Simulation summary

Calculations on tin monoxide (SnO) in Cmc21, orthorhombic with rev-vdW-DF2 yield a unit-cell parameter a of 4.600 Å, a unit-cell parameter b of 5.157 Å, a c of 12.13 Å, a calculated density of 6.220 g/cm3, a mean nearest-neighbour distance of 2.162 Å and a minimum pair distance r_min around Sn sites of 2.162 Å. Experimentally, it has a = 5, b = 5.72, c = 11.12 Å (diffraction, on the paper's own axes). Experimentally, SnO (tP4, P4/nmm) has a density of 6.45 g/cm³.
Calculations on iron monosilicide (FeSi) in Fm-3m, cubic with MACE-MPA-0 (machine-learned potential) (remark: not the ground state) yield a formation energy of 0.21 eV per atom. When FeSi (P213) is measured, the formation enthalpy is -80.3 kJ/mol (298 K).